With DFT-r2SCAN, we obtain for a neutral Ga-on-Se antisite (3-fold site) in GaTa4Se8 (space group F-43m) (26-atom cell) a density of states within about 0.4 eV of the Fermi energy of 0.336 states/eV per atom.
With HSE06@PBE, we obtain for an isolated sheet of Sn$_3$ZnO$_4$ (space group #25) (1 monolayer) a calculated band gap of 3.4 eV.
With DFT-r2SCAN, we obtain for the (001) surface plane of Fe (iron) (space group #225) (thickness t = 18.7 Å) (remark: doubtful) a specific surface energy of 3.7 J/m². In experiments on Fe (Im-3m), the mean surface energy is 1.95 J/m² (in ultra high vacuum or helium).
Calculations on Hf$_6$NiSb$_2$ (space group #157) with DFT-r2SCAN yield a density of states within about 0.4 eV of the Fermi energy of 0.562 states/eV per atom.
With DFT-HSE06, we obtain for CdCl$_2$ (cadmium chloride) (space group #115) a calculated band gap of 4.1 eV. In the lab, CdCl2 (R-3m) shows a band gap of 6.4 eV (single crystal, near-normal-incidence reflectance).
Calculations on Al5PAs3Sb (space group Imm2) with DFT-r2SCAN (remark: doubtful: it includes the strain energy of another functional's geometry) yield a formation energy of -0.5 eV per atom.
With DFT (LDA), we obtain for the (11-20) surface of In2PAs (space group R3m) (10.6 Å film) (remark: doubtful: it includes the strain energy of another functional's geometry) a specific surface energy of 0.7 J/m².
Calculations on ZB gallium arsenide with DFT-PBEsol yield a longitudinal acoustic velocity (polycrystalline average) of 4.885 km/s, a S-wave velocity of the polycrystalline material of 2.847 km/s and a θ$_D$ from elastic constants of 332.1 K. Experiment gives it a longitudinal speed of sound of 5.2 km/s (cubic), a transverse speed of sound of 3.35 km/s (single crystal, 300 K, piezoelectrically active shear mode) and a Debye temperature of 344 K (0 K).
Calculations on the hexagonal lithium phosphide (10$\bar{1}$0) surface (space group #194) (thickness t = 10.9 Å) with DFT-PBEsol yield a specific surface energy of 1.5 J/m².
Calculations on the GaBP$_2$ (11$\bar{2}$0) surface (space group #156) (thickness t = 5.2 Å) with MACE-MPA-0 (machine-learned potential) yield a specific surface energy of 0.4 J/m².
With MACE-MPA-0 (machine-learned potential), we obtain for the NiAg (110) surface (space group #221) (thickness t = 12.7 Å) a specific surface energy of 0.9 J/m².
Calculations on the Ni$_3$Sn$_3$Bi (010) surface (space group #8) (thickness t = 10.2 Å) with r2SCAN+rVV10 (remark: doubtful: it includes the strain energy of another functional's geometry) yield a specific surface energy of 1.2 J/m².
Calculations on the point defect Hf$_{Ti}$ (site 3 of 3) in Ti$_3$Co$_4$Al$_5$ (space group #6) (substitution level 1/6) with DFT-r2SCAN (remark: doubtful: it includes the strain energy of another functional's geometry) yield a substitution energy of 0.2 eV.
With LDA+U, we obtain for the Cs$_2$NaFeF$_6$ (110) surface (space group #225) (thickness t = 9.2 Å) a maximum site-projected spin moment of 4.251 Bohr magnetons.
With PET-OMAD-S (machine-learned potential), we obtain for Cd$_2$HgZn$_2$Se$_4$S (space group #8) a Voigt–Reuss–Hill shear modulus of 19.56 GPa, an E$_{Hill}$ of 52.65 GPa, a highest Γ-point phonon frequency of the simulation cell of 288.8 cm⁻¹ and a formation energy referenced to the Cm phases of Cd$_2$HgZn$_2$S$_5$ and Cd$_2$HgZn$_2$Se$_5$ of 1.385 meV atom⁻¹.
Calculations on the point defect V$_{As}^{0}$ (next to 1 Ga and 3 In) in In$_3$GaP$_2$As$_2$ (space group #156) (supercell of 32 atoms) with DFT-PBEsol (remark: doubtful) yield a total spin moment m$_s$ of the cell of 0.332 Bohr magnetons and a maximum site-projected spin moment of 0.035 Bohr magnetons.